Simulation summary

formula & symmetry & system & experiment & method & remark & result \\
\hline
LaCuO2 & Pmma & - & LaCuO2 (3-layer polytype, R-3m): highest zone-centre phonon 652 cm⁻¹ (powder, Raman) & MACE-MPA-0 (machine-learned potential) & without LO-TO splitting & highest zone-center phonon frequency 590 cm⁻¹ \\
Hf2PtS5Se & P3m1 & - & - & DD-RSH-CAM & - & calculated band gap 1.25 eV \\
TaMo5Ir2 & P-4m2 & - & - & r²SCAN & - & density 13.90 g/cm³; mean distance to the nearest neighbour 2.563 Å; lattice constant a 4.985 Å; lattice constant c 5.022 Å; mean distance from the Ta site to its 14 nearest neighbours 2.905 Å \\
ZrTaFeAl3 & R3m & - & - & EAM (force field) & doubtful: it relaxed to a cell whose proportions differ from the given one's by over 8% & shear modulus (Hill average) 45.19 GPa; Young's modulus (Hill average) 122.0 GPa; elastic constant C11 212.6 GPa; elastic constant C12 113.4 GPa; elastic constant C13 99.24 GPa; elastic constant C33 179.3 GPa \\
RbInO2 & R3m & - & - & LDA (VWN) & - & mean electron effective mass 0.27 electron masses \\
Ga3AlN4 & I-42m & -3% uniaxial strain along [001] & Al0.25Ga0.75N (alloy, amorphous): optical gap 4.1 eV (film, from transmission cutoff near 300 nm, UV-visible transmission) & HSE06 & - & calculated band gap 3.62 eV \\
GeSiO4 & Cmmm & - & - & rVV10 & - & volume 9.0 Å³ per atom \\
silver tantalate & R-3c & - & - & B3LYP & - & calculated band gap 3.67 eV \\
CuBaF3 & Pm-3m & - & - & HSE06 & - & calculated smallest direct gap 3.073 eV \\
TiRhCuGa & F-43m & (111) biaxial strain, ε = -1.2% & - & GGA-PBEsol & - & lowest optical phonon at the zone centre (negative if imaginary) 112.4 cm⁻¹ \\
CuInSn2O6 & R3 & - & - & r2SCAN+rVV10 & - & formation energy -1.61 eV per atom \\
Pt4Pb & I4/m & - & - & GGA-PBEsol & - & density of states within about 0.2 eV of the Fermi level 0.814 states/eV per atom; shear modulus (Hill average) 14.37 GPa; Young's modulus (Hill average) 42.16 GPa; elastic constant C11 240.7 GPa; elastic constant C12 197.8 GPa; elastic constant C13 193.8 GPa \\
KInRuH6 & P312 & - & - & optB88-vdW & - & volume 13.0 Å³ per atom \\
Mg2Cd3Se5 & I-4m2 & - & - & r²SCAN & without LO-TO splitting & highest zone-center phonon frequency 317 cm⁻¹ \\
zinc monoarsenide & Pbca & under 8 GPa & - & GGA-PBEsol & without LO-TO splitting & highest zone-center phonon frequency 283 cm⁻¹ \\
HgZn3Se3Te & Pmm2 & - & - & HISS & - & volume 25.6 Å³ per atom \\